Computed values

| crystal | space group | case | method | result | experiment |
|---|---|---|---|---|---|
| Na2CdSiSe4 | No. 121 | - | PBE0 | calculated smallest direct gap 3.271 eV | - |
| tin disulfide | No. 194 | - | r²SCAN+D3(BJ) | calculated smallest direct gap 0.596 eV | SnS2 (P-3m1): smallest direct gap = 2.88 eV (optical measurement) |
| Sb7O5F11 | C2 | at 2.5 GPa | GW (G0W0 from HSE06) | calculated smallest direct gap 5.872 eV | - |
| C34H42N6NiS4 | No. 2 | at 0.5 GPa | r²SCANh | calculated smallest direct gap 1.218 eV | - |
| Cs4Ag2PAs | Amm2 | +0.8% biaxial strain in the (100) plane | DFT (LDA) | calculated smallest direct gap 0.894 eV | - |
| MgMoN2 | No. 194 | -0.5% uniaxial strain along [11-20] | PBEsol0 | calculated smallest direct gap 3.153 eV | - |
| copper(I) dicyanamide | No. 62 | at 4 GPa | DFT-HSE06 | calculated smallest direct gap 3.804 eV | - |
| C3H12AlN | R3m | +2.4% biaxial strain in the (11-20) plane | DD-r²SCANH | calculated smallest direct gap 9.073 eV | - |
| Tl4CdHgSi2Se8 | No. 111 | - | SCAN | calculated smallest direct gap 1.080 eV | - |
| ferrocene (C10H10Fe) | No. 14 | at 4 GPa | evGW0@r²SCAN | calculated smallest direct gap 5.003 eV | - |
| anti-Ruddlesden–Popper Ca4Bi2O | - | +1.5% uniaxial strain along [100] | LAK | calculated smallest direct gap 1.278 eV | - |
| BaLi2GeS4 | No. 121 | - | mTASK | calculated smallest direct gap 3.640 eV | band gap = 3.66 eV (tetragonal) |
| Ca6SO2I6 | P-31m | - | r²SCAN+D3(BJ) | calculated smallest direct gap 3.218 eV | - |
| Cd3ZnSSe3 | No. 156 | -0.75% uniaxial strain along [1-100] | DFT-r2SCAN | calculated smallest direct gap 1.031 eV | - |
| NaTaI6 | No. 12 | -1% biaxial strain in the (010) plane | rev-vdW-DF2 | calculated smallest direct gap 0.909 eV | - |
| ruthenium tetraphosphide | No. 20 | - | DFT-HSE06 | calculated smallest direct gap 1.920 eV; hole mass (harmonic mean over directions) 0.386 m_e | RuP4 (r, CdP4 type, P21/c): band gap = 0.38 eV (powder, 300 to 500 K, thermal gap, twice the resistivity activation energy, resistivity vs temperature) |